Computed values

Sb2Se2Te, neutral vacant selenium site (VSe) (6-fold site) in a sheet, -1.5% in-plane biaxial strain, 35-atom supercell | PBE | distance between the outermost atomic planes: 7.288 angstrom | average outward relaxation of the first-neighbor shell around the defect: -0.087 angstrom | largest displacement magnitude among host-lattice atoms: 0.297 angstrom
NiMoSi [F-43m, no. 216] | PBE | electronic density of states near the Fermi level (within about 0.2 eV): 0.897 states/eV per atom | avg. Fermi velocity vF: 2.009 10⁵ m/s | spin polarization near EF: 24.91 % | highest spin magnetic moment among all atomic sites: 0.882 Bohr magnetons
TiVO4 [P-421m] | MACE-MPA-0 (machine-learned potential) | mean atomic volume: 11 Å³/atom
CaC2-II [C2/c] | r2SCAN | mean atomic volume: 16 Å³/atom [experiment: CaC2 (P-1): volume 16.32 Å³/atom (diffraction)]
Ge3Si11C2 [Cm, no. 8] | PBE | electronic density of states near the Fermi level (within about 0.4 eV): 0.111 states/eV per atom
TiSiO4 [I4_1md, no. 109] | r2SCAN | electron effective mass m*: 2.23 mₑ
D03 AlCu3, (110) face, film thickness 6.2 Å | PBE | electronic density of states near the Fermi level (within about 0.2 eV): 0.323 states/eV per atom
MoWSi4, (010)-oriented film, film thickness ca. 8 Å, Miller indices {001} in the underlying tetragonal lattice, Al substitution at the outermost Si positions | PBE (remark: doubtful) | electronic density of states near the Fermi level (within about 0.2 eV): 0.777 states/eV per atom
CuRu2Ti [P4/mmm, no. 123], (110) face, film thickness 4.3 Å | PBE | workfunction: 3.7 eV
AlN, neutral vacant aluminum site (VAl) in a sheet, periodic cell with 32 atoms | PBE (remark: doubtful) | highest spin magnetic moment among all atomic sites: 0.576 Bohr magnetons
TiLa2ZnO6 [R-3, no. 148], neutral zinc-on-lanthanum antisite defect (ZnLa), 30-atom cell, μi = μi(pure element) | MACE-MPA-0 (machine-learned potential) | defect formation enthalpy ΔHf: 6.7 eV
Sn2PdAg5 [Pmm2, no. 25] | PBEsol | electronic density of states near the Fermi level (within about 0.4 eV): 0.307 states/eV per atom
MoWTe4 [Cm, no. 8] | PBE+D3(BJ) (remark: doubtful) | electron effective mass m*: 0.46 mₑ
β-Sn3N4 | PBEsol | length of lattice vector a: 8.830 angstrom | c lattice constant: 3.434 angstrom | density: 5.904 g/cm^3 | average nearest-neighbor distance: 2.029 angstrom | shortest interatomic contact: 2.024 angstrom [experiment: Sn3N4 (γ, spinel, Fd-3m): density 7.42 g/cm³]
NiTiGeSi [Pmn2_1, no. 31], (100) face, film thickness 5.7 Å | PBEsol | electronic density of states near the Fermi level (within about 0.2 eV): 0.743 states/eV per atom
CuPt-ordered GaInP2, (11-20) face, film thickness 8.1 Å | MS2 (remark: doubtful: it includes the strain energy of another functional's geometry) | γ_surf: 0.7 J m⁻²
GeBiSbTe4 [P21/m] | rev-vdW-DF2 | E_f: -0.2 eV per atom
MgCdZnO3 [C2/m] | PW91 | calculated band gap: 1.0 eV
Cd4SeTe3 [Pm, no. 6], gallium incorporated on the cadmium sublattice (GaCd) (site 2 of 4), 1 in every 16 substituted | PBE (remark: doubtful: it includes the strain energy of another functional's geometry) | energy of substitution: 0.9 eV
Be5O4S [R3m, no. 160] | PBEsol | calculated maximum gap around the Fermi energy: 0.665 eV | calculated gap between the highest occupied and lowest unoccupied levels: 0.665 eV
TiPN3 [Amm2, no. 38], oxygen incorporated on the nitrogen sublattice (ON) (next to 1 P), 1 in every 18 substituted | r2SCAN (remark: doubtful) | M_tot per cell: 0.333 Bohr magnetons | highest spin magnetic moment among all atomic sites: 0.058 Bohr magnetons
anti-Th3P4-type La4Sb3 | WC | electronic density of states near the Fermi level (within about 0.4 eV): 0.890 states/eV per atom
Bi4Sb2Te9, titanium incorporated on the antimony sublattice (TiSb) in a sheet, 1 in every 4 substituted | LDA (remark: doubtful) | workfunction: 4.5 eV
GaAlSbBi [R3m, no. 160], (11-20) face, film thickness 4.5 Å | HSE06+D3(BJ) | electron affinity (EA): 3.5 eV
CGeSi4 [Imm2] | PET-OMat-S (machine-learned potential) | mean atomic volume: 17 Å³/atom
Ti4CaSrBa2O12 [Imm2, no. 44] | rigid-ion Morse (force field) (remark: doubtful) | GH: 90.32 GPa | Hill Young's modulus EH: 229.5 GPa | frequency of the highest optical mode at Γ in the computed cell: 831.5 cm^-1 | polycrystalline Poisson's ratio ν (Hill average): 0.271 | longitudinal wave velocity of the polycrystalline aggregate: 7.352 km s⁻¹ | isotropic aggregate VS: 4.124 km s⁻¹
Si6Ge5Sn [P3m1, no. 156], manganese incorporated on the silicon sublattice (MnSi) (site 4 of 6), 1 in every 18 substituted | PBEsol | energy of substitution: 1.6 eV
Ni3Nb [Pmmn, no. 59], (100) face, film thickness 8.4 Å | r2SCAN+rVV10 | electronic density of states near the Fermi level (within about 0.2 eV): 0.672 states/eV per atom
hcp Co [P63/mmc], (0001) surface, 5.9 Å film | PBEsol | γ_surf: 2.6 J m⁻² [experiment: Co (β (HCP), P63/mmc): mean surface energy 2.1 J/m²]
CuSnO2 [Cm, no. 8], two-dimensional (2D) nanosheet, 1-layer | rVV10 | E_f: -0.9 eV per atom
cementite-type Pd3P, (010) face, film thickness 11.1 Å | PBE | workfunction: 4.3 eV
Mg6SiGe2 [Immm], (001) surface, 13.5 Å film | r2SCAN (remark: doubtful: it includes the strain energy of another functional's geometry) | γ_surf: 0.9 J m⁻²